Computed values

1. rhombohedral FeLa$_2$BiO$_6$ [R-3], +1.6% uniaxial strain along [1-100], other dimensions held: DFT-PBE net magnetization 0.50 Bohr magnetons per atom
2. trigonal In$_6$As$_3$SbP$_2$ [P31m], -2% uniaxial strain along [0001]: DFT-PBEsol strain averaged over the two transverse directions 0.464 %
3. tetragonal Co$_2$NiSi$_6$ [I4/mmm], -1% biaxial strain in the (001) plane: DFT-PBEsol DOS near E$_F$ (about ±0.2 eV) 0.235 states/eV per atom, strain energy 1.877 meV/atom, mean in-plane stress σ$_∥$ (positive = tensile) -2.345 GPa
4. SnSiO4 [I-4]: DFT-PBE CBM effective mass 0.62 mₑ
5. orthorhombic HfSn$_3$O$_8$ [C222], on the lattice of HfTi3O8: DFT-HSE06 calculated bandgap 5.49 eV
6. monoclinic ordered AlTa$_{0.5}$Nb$_{0.5}$O$_4$ [Cm], -3% uniaxial strain along [010]: SevenNet-l3i5 (machine-learned potential) strain energy 8.596 meV/atom, uniaxial normal stress (compression negative) -7.514 GPa
7. orthorhombic FePt$_2$Ni [Pmmm], +1.2% uniaxial strain along [001]: DFT-PBE DOS near E$_F$ (about ±0.2 eV) 1.010 states/eV per atom, mean carrier speed at the Fermi energy 3.210 10⁵ m/s, spin polarization P close to the Fermi level -43.62 %, largest single-site spin moment (m$_{max}$) 3.064 μB
8. orthorhombic ZrSi$_2$ [Cmcm], +1% biaxial strain in the (001) plane: DFT-PBEsol cell volume per atom 16.5 A^3/atom [experiment: unstrained ZrSi2 (Cmcm): volume = 16.79 Å³/atom (diffraction)]
9. wurtzite Si$_{0.5}$Ge$_{0.5}$, +1% uniaxial strain along [1-100]: DFT-PBE calculated direct band gap 0.260 eV
10. monoclinic ZrPtS$_4$ [P2/m], -0.8% biaxial strain in the (100) plane: PBE+D3(BJ)-ATM strain energy 1.139 meV/atom, mean in-plane stress σ$_∥$ (positive = tensile) -1.152 GPa
11. MoCo2Ge [Fm-3m]: vdW-DF-cx net magnetization 0.46 Bohr magnetons per atom
12. hexagonal VSeTe [P-6m2], on the lattice of MoSeTe: PBE+D3(BJ) DOS near E$_F$ (about ±0.2 eV) 0.621 states/eV per atom, spin polarization P close to the Fermi level -28.89 %, largest single-site spin moment (m$_{max}$) 0.851 μB
13. orthorhombic CuBiSeCl$_2$ [Cmcm], +1.6% biaxial strain in the (001) plane: rev-vdW-DF2 calculated direct band gap 0.708 eV [experiment: unstrained CuBiSeCl2 (Pnma): band gap = 1.33 eV (powder, 300 K, diffuse reflectance)]
14. NaLiNb2O6 [R3], -3.6% biaxial strain in the (0001) plane: GLLB-SC (remark: doubtful) direction-averaged hole mass m$_h$ (harmonic mean) 3.142 mₑ
15. monoclinic ordered Sn$_{0.5}$Ge$_{2.5}$N$_4$ [Pm], +1.8% shear strain between [001] and [010]: DFT-PBEsol strain energy 0.786 meV/atom, shearing stress 1.071 GPa
16. monoclinic GeWSe$_4$ [P2/m]: rev-vdW-DF2 formation energy per atom -0.24 eV per atom
17. GeNb2O6 [R3]: DFT-r2SCAN calculated direct band gap 2.378 eV
18. tetragonal K$_3$Ta$_2$NbSe$_9$ [P4/mmm]: DFT-PBEsol cell volume per atom 25.7 A^3/atom
19. tetragonal PbZn$_4$Se$_5$ [I4/mmm]: DFT-PBE (remark: doubtful) DOS near E$_F$ (about ±0.2 eV) 0.172 states/eV per atom
20. monoclinic GeSi$_2$O$_6$ [C2]: PBE0@PBE calculated direct band gap 7.261 eV
21. rhombohedral Ca$_2$NCl [R-3m]: PBE+D3(BJ) cell volume per atom 18.6 A^3/atom
22. rutile TiO$_2$ [P4$_2$/mnm], +3% shear strain between [100] and [001]: Buckingham (force field) strain energy 3.491 meV/atom, shearing stress 3.679 GPa
23. Mn2AlNbS6 [R3]: PET-OMat-S (machine-learned potential) formation energy per atom -0.77 eV per atom
24. hexagonal InN: SevenNet-l3i5+D3(BJ) (machine-learned potential) cell volume per atom 15.8 A^3/atom [experiment: volume = 15.39 Å³/atom (diffraction)]
25. tetragonal CoPt$_3$Ge$_2$Si$_2$ [P4mm]: WC calculated bandgap 0.00 eV
26. wurtzite GaP: BLYP+D3 calculated direct band gap 1.282 eV [experiment: GaP (P63mc): band gap = 2.19 eV (nanostructure, film, 10 K, photoluminescence excitation)]
27. hexagonal VTaC$_2$ [P-6], +1.2% biaxial strain in the (11-20) plane: DFT-PBEsol (remark: doubtful: the average over energy may be far from the value at the Fermi level itself, and can even change the other way) DOS near E$_F$ (about ±0.4 eV) 0.513 states/eV per atom
28. rhombohedral ordered Mg$_{0.5}$Zn$_{0.5}$SnO$_3$ [R3]: MACE-MPA-0+D3(BJ) (machine-learned potential) elastic stiffness c44 51.55 GPa, ν$_H$ 0.323, longitudinal wave speed c$_L$ in a polycrystal 6.333 km/s, isotropic aggregate V$_S$ 3.241 km/s, Debye temperature Θ$_D$ from the average sound velocity 478.2 K
29. 2H delafossite CuGaO$_2$: DFT (LDA) unit cell dimension a 2.942 Å, lattice constant c 11.32 Å, crystallographic density D$_x$ 6.467 g/cm³, mean NN distance 1.862 Å [experiment: CuGaO2 (R-3m): density = 6.034 g/cm³ (X-ray)]
30. monoclinic ordered PbS$_{0.25}$Se$_{0.25}$Te$_{0.5}$ [Pm]: DFT-r2SCAN unit cell dimension a 7.559 Å, unit-cell parameter b 4.363 Å, lattice constant c 8.138 Å, crystallographic density D$_x$ 7.394 g/cm³, mean NN distance 2.928 Å, conventional-cell β 90.05 degrees
31. rhombohedral ZnSiO$_3$ [R32]: DFT (LDA) calculated bandgap 3.24 eV
32. tetragonal ordered InAs$_{0.5}$P$_{0.5}$ [P-4m2], +1.2% biaxial strain in the (001) plane: DFT-PBEsol ε$_⊥$ (normal to the (001) plane) -1.330 %